Computed values

AlHg2AuS4 in I-42m (on the lattice of AgHg2AlS4) was studied in PBEsol (remark: without LO-TO splitting), where its top optical phonon equals 405 cm⁻¹.
Measurements on SnO2 (rutile, P42/mnm) at ambient pressure find a highest zone-centre phonon of 779.2 cm⁻¹ (powder, Raman). Within LDA, rutile tin dioxide (at 4.5 GPa) (remark: without LO-TO splitting) is found to have a top optical phonon of 775 cm⁻¹.
Within optPBE-vdW, Sc2GeTe in P6_3/mmc (+3.6% uniaxial strain along [11-20]) is found to have a density of states within about 0.2 eV of the Fermi level of 0.199 states/eV per atom, an energy relative to the unstrained cell of 8.091 meV/atom and a uniaxial stress, positive in tension of 3.117 GPa.
Nb2Pd3O8 in P-1 was studied in r2SCAN (remark: without LO-TO splitting), where its top optical phonon equals 779 cm⁻¹.
barium metatantalate in P-31m (-0.8% biaxial strain in the (0001) plane) was studied in r2SCAN, where its strain normal to the (0001) plane equals 0.889 %.
Ga2Al2PBi3 in R3m was studied in r2SCAN, where its density of states within about 0.2 eV of the Fermi level equals 0.072 states/eV per atom.
DyPtSi3 in I4mm was studied in PBEsol, where its density of states within about 0.2 eV of the Fermi level equals 1.571 states/eV per atom, its spin polarisation near the Fermi level equals -81.06 % and its largest spin moment on one atom equals 4.597 μB.
Within r2SCAN, ordered Cd0.5Mg0.5S0.5Se0.5 in Cm (remark: without LO-TO splitting) is found to have a top optical phonon of 324 cm⁻¹.
Cd2CsBO3BrCl in R3 was studied in PBEsol, where its hole mass (harmonic mean over directions) equals 2.119 m_e, its shear modulus (Hill average) equals 7.81 GPa, its Young's modulus (Hill average) equals 21.21 GPa, its elastic constant C11 equals 56.63 GPa and its elastic constant C12 equals 25.36 GPa.
Cu6ZnGe in P-6m2 was studied in SevenNet-0 (machine-learned potential) (remark: without LO-TO splitting), where its top optical phonon equals 214 cm⁻¹.
Li2NaSe9 in Imm2 was studied in PBEsol+D3(BJ), where its density of states within about 0.4 eV of the Fermi level equals 0.298 states/eV per atom.
Within WC, ordered Na0.5Rb0.5TaS2 in P-3m1 is found to have a computed smallest direct gap of 1.123 eV.
Within PBEsol, BaLa2TiO6 in R3 is found to have an elastic constant C13 of 62.35 GPa, an elastic constant C33 of 90.76 GPa, an elastic constant C44 of 29.01 GPa, a Poisson's ratio (Hill average) of 0.345, a longitudinal speed of sound in a polycrystal of 4.898 km/s and a transverse speed of sound in a polycrystal of 2.380 km/s.
NbTeS4 in C2/m was studied in LDA (remark: doubtful: it includes the strain energy of another functional's geometry), where its energy of mixing from TeS2 and NbS2 in the C2 structure equals 55.13 meV/atom.
Within PET-OMat-S (machine-learned potential), Ga5In2P3Sb4 in R3m is found to have an energy of formation of -0.18 eV per atom.
Within HSE06, Cu2AgI4 in I-4 is found to have a density of states within about 0.2 eV of the Fermi level of 0.664 states/eV per atom.